With r2SCAN, we obtain for potassium hexabromoselenate(IV) (space group Fm-3m) a lattice constant a of 10.49 Å, a density of 3.662 g/cm³ and a mean distance to the nearest neighbour of 2.830 Å. In the lab, K2SeBr6 (Fm-3m) shows a = 10.38 Å (K2PtCl6 type (J1_1)).
With PET-OMAD-S (machine-learned potential), we obtain for CdZn4S4Te (space group R3m) (-1% equibiaxial strain in (0001)) an energy relative to the unstrained cell of 1.615 meV/atom and a mean in-plane stress, positive in tension of -1.187 GPa.
With PET-OMAD-S (machine-learned potential), we obtain for SnSi3 (space group R3m) (+0.75% biaxial strain in the (0001) plane) an energy relative to the unstrained cell of 1.213 meV/atom and a mean in-plane stress, positive in tension of 1.081 GPa.
Calculations on wurtzite indium mononitride (space group P63mc) (-0.75% equibiaxial strain in (0001)) with GFN1-xTB (tight binding) (remark: without LO-TO splitting) yield a highest zone-center phonon of 436 cm⁻¹. Measurements on InN (F-43m) find a highest zone-centre phonon of 457 cm⁻¹ (film, Raman scattering).
With PET-OMAD-S (machine-learned potential), we obtain for C15 CaAl2 (+1% equibiaxial strain in (001)) a volume of 21.2 Å³ per atom. Measurements on unstrained CaAl2 (Fd-3m) find a volume of 21.49 Å³/atom (diffraction).
Calculations on In2Ga2SeTe3 (space group Fmm2) (-1.5% biaxial strain in the (100) plane) with RPBE (remark: doubtful: the gap is so narrow that the bands may be inverted) yield a hole mass (harmonic mean over directions) of 0.359 m_e.
Calculations on holmium diboride (space group P6/mmm) with MACE-MPA-0 (machine-learned potential) yield a bulk modulus of 174 GPa.
With PET-OMAD-S (machine-learned potential), we obtain for TaRuCoAl (space group P4mm) (-0.75% equibiaxial strain in (001)) (remark: without LO-TO splitting) a highest zone-center phonon of 379 cm⁻¹.
Calculations on RbCl (space group Pm-3m) (+0.5% biaxial strain in the (110) plane) with HSE06@PBE yield a computed smallest direct gap of 6.489 eV. Experiment gives unstrained RbCl (Fm-3m) a band gap of 8.29 eV.
Calculations on Pb2Hg2SeTe3 (space group Pm) with SevenNet-0 (machine-learned potential) (remark: without LO-TO splitting) yield a highest zone-center phonon of 134 cm⁻¹.
Calculations on PdPt (space group P-3m1) with r2SCAN yield a density of states within about 0.2 eV of the Fermi level of 1.870 states/eV per atom and a mean Fermi velocity of 3.021 10⁵ m/s.
With PET-OMAD-S (machine-learned potential), we obtain for a nanosheet of moly disulfide a mean in-plane Young's modulus of the sheet of 115.2 N/m.
Calculations on TiZr2Ta5Si4 (space group Cmm2) with PET-MAD-S 1.6 (machine-learned potential) yield a volume of 16.7 Å³ per atom.
Calculations on ordered Al0.5Ga0.5F3 (space group R-3) (+2.25% equibiaxial strain in (0001), other strain components zero) with HSE06@PBE yield a computed band gap of 7.85 eV.
With PBEsol, we obtain for dimanganese antimonide (space group P4/nmm) (remark: not the ground state) a density of 8.251 g/cm³, a mean distance to the nearest neighbour of 2.622 Å, a lattice constant a of 3.866 Å, a lattice constant c of 6.240 Å and a mean distance from the Mn site to its first shell of neighbours of 2.667 Å. Experiment gives Mn2Sb (P4/nmm) a density of 7 g/cm³ and a = 4.078, c = 6.557 Å (diffraction).
With optB88-vdW, we obtain for C15 ZrZn2 (space group Fd-3m) (under 5 GPa pressure) a density of states within about 0.2 eV of the Fermi level of 1.245 states/eV per atom.